Computed values

## ordered Rb1.5K0.5CuP (Pm), V_Rb^0 center (site 3 of 3), 32-atom cell
PBEsol0 results
theoretical largest gap near EF: 1.446 eV
largest local spin magnetic moment μ_spin: 0.106 μ_B

## HgBa2O2Br2 (C2/m), S_Br center, 1 in 8
PBEsol0 results
remark: doubtful
theoretical largest gap near EF: 2.546 eV

## Sc4Y3N7 (R-3m)
HSE06 hybrid DFT results
theoretical largest gap near EF: 0.884 eV
theoretical electronic gap between occupied and empty levels: 0.884 eV

## ordered Hf0.25Zr0.25Ti0.5S2, nanosheet
HISS results
theoretical largest gap near EF: 1.781 eV
theoretical electronic gap between occupied and empty levels: 1.781 eV

## HgCN2 (P21/c)
r2SCAN0 results
theoretical largest gap near EF: 4.130 eV
theoretical electronic gap between occupied and empty levels: 4.130 eV

## ordered Mg0.125Hg0.5Zn0.375S (P3m1), Zn_Hg^0 center (site 2 of 4), 48-atom cell
DD-RSH-CAM results
theoretical largest gap near EF: 1.833 eV
theoretical electronic gap between occupied and empty levels: 1.833 eV

## ordered In0.5Ga0.125Al0.375Sb (R3m), Ga_In^0 center (site 1 of 2), 32-atom cell
HSE06 hybrid DFT results
theoretical largest gap near EF: 0.701 eV
theoretical electronic gap between occupied and empty levels: 0.701 eV

## ordered AgIn0.5Al0.5Te2 (I-4), Au_Ag center (site 1 of 2), 1 in 10
HSE06 hybrid DFT results
theoretical largest gap near EF: 1.446 eV
theoretical electronic gap between occupied and empty levels: 1.446 eV

## MnMg3N3 (Cmcm)
GGA-PBEsol results
theoretical largest gap near EF: 0.550 eV
theoretical electronic gap between occupied and empty levels: 0.550 eV

## ordered In0.75Ga0.25P0.25As0.75 (P3m1), Si_As center (next to 3 Ga and 1 In), 1 in 12
HSE06 hybrid DFT results
theoretical largest gap near EF: 0.623 eV
theoretical electronic gap between occupied and empty levels: 0.000 eV

## HfPtS2Se2 (P-3m1), neutral Hf-on-Pt antisite, 24-atom cell
HSE06 hybrid DFT results
theoretical largest gap near EF: 0.981 eV
theoretical electronic gap between occupied and empty levels: 0.981 eV

## Al6PAsSb4 (P1), Sn substituting for Al (site 6 of 6), 1 in 24
DFT-LDA results
theoretical largest gap near EF: 0.544 eV
theoretical electronic gap between occupied and empty levels: 0.000 eV

## GaIn4BAs6 (P1)
HSE06 hybrid DFT results
theoretical largest gap near EF: 0.324 eV
theoretical electronic gap between occupied and empty levels: 0.324 eV

## Cs2BrClF2 (I4mm), V_Br^0 center, 30-atom cell
RS-DDH results
remark: doubtful
theoretical largest gap near EF: 4.661 eV

## Ga4NP3 (Cm), V_Ga^0 center (site 8 of 8), 32-atom cell
HSE06 hybrid DFT results
theoretical largest gap near EF: 1.046 eV
theoretical electronic gap between occupied and empty levels: 0.000 eV

## ordered Cd0.2Hg0.8S0.5Se0.5 (Cm)
HSE06 hybrid DFT results
theoretical largest gap near EF: 0.377 eV
theoretical electronic gap between occupied and empty levels: 0.377 eV

## AlGaNSb (Cc), C_N center, 1 in 8
HSE06 hybrid DFT results
theoretical largest gap near EF: 0.923 eV
theoretical electronic gap between occupied and empty levels: 0.000 eV

## ordered W0.25Mo0.75S1.5Se0.5 (Imm2), S_Se^0 center, 24-atom cell
HISS results
theoretical largest gap near EF: 1.183 eV
theoretical electronic gap between occupied and empty levels: 1.183 eV

## TaLaCa2O6 (R-3)
GGA-PBEsol results
theoretical largest gap near EF: 3.815 eV
theoretical electronic gap between occupied and empty levels: 3.815 eV

## Si2CN4 (Pc)
mBJ results
theoretical largest gap near EF: 5.880 eV
theoretical electronic gap between occupied and empty levels: 5.880 eV

## B-Ta2O5 (C2/c), Ce_Ta center, 1 in 12
HSE06 hybrid DFT results
remark: doubtful: a missing or small moment may come from starting with too little spin, or none
theoretical largest gap near EF: 3.890 eV
theoretical electronic gap between occupied and empty levels: 0.000 eV
total spin magnetic moment of the cell: 0.000 μ_B
largest local spin magnetic moment μ_spin: 0.009 μ_B
experimental value: undoped Ta2O5 (Amm2): band gap 4.0 eV (powder, diffuse reflectance)

## Cd2B2O5 (P-1)
BLYP+D3(BJ) results
theoretical largest gap near EF: 2.751 eV
theoretical electronic gap between occupied and empty levels: 2.751 eV

## Zr2FeAgF11 (C2/m), Sc_Zr center, 1 in 4
r2SCAN+rVV10 results
theoretical largest gap near EF: 1.013 eV
theoretical electronic gap between occupied and empty levels: 0.000 eV

## ReOCl4 (I4), V_O^0 center, 30-atom cell
HSE06 hybrid DFT results
theoretical largest gap near EF: 0.657 eV
theoretical electronic gap between occupied and empty levels: 0.657 eV
total spin magnetic moment of the cell: 5 μ_B
largest local spin magnetic moment μ_spin: 1.132 μ_B

## WMoS2Te2 (Pm), Sb substituting for Te (site 2 of 4), 1 in 8
TASK results
theoretical largest gap near EF: 0.571 eV
theoretical electronic gap between occupied and empty levels: 0.000 eV

## cubic K2CsSb
DSH results
theoretical largest gap near EF: 1.825 eV
theoretical electronic gap between occupied and empty levels: 1.825 eV
experimental value: band gap 1.0 eV (cubic, p-type photocathode)

## ordered YSc1.5In0.5N3 (Pm), Ga_Sc center (site 1 of 3), 1 in 6
HSE06 hybrid DFT results
theoretical largest gap near EF: 1.895 eV
theoretical electronic gap between occupied and empty levels: 1.895 eV

## K2FeC4O4 (Fddd), Os substituting for Fe, 1 in 4
HSE06 hybrid DFT results
theoretical largest gap near EF: 3.979 eV
theoretical electronic gap between occupied and empty levels: 3.979 eV

## C2NH8Br (P21/m)
evGW@r2SCAN results
theoretical largest gap near EF: 8.527 eV
theoretical electronic gap between occupied and empty levels: 8.527 eV

## ordered In0.4Ga0.6P (C2), V_P^0 center (site 2 of 3), 30-atom cell
HSE06 hybrid DFT results
theoretical largest gap near EF: 1.188 eV
theoretical electronic gap between occupied and empty levels: 0.000 eV
experimental value: In0.4Ga0.6P (alloy, F-43m): band gap 1.85 eV (approximate, 30-35 nm film made by In ion implantation into GaP(111) and annealing)

## SnTiBa2O6 (Fm-3m)
HISS results
theoretical largest gap near EF: 5.307 eV
theoretical electronic gap between occupied and empty levels: 5.307 eV

## HfSSe (P-1)
HSE06+D3(BJ) results
theoretical largest gap near EF: 1.482 eV
theoretical electronic gap between occupied and empty levels: 1.482 eV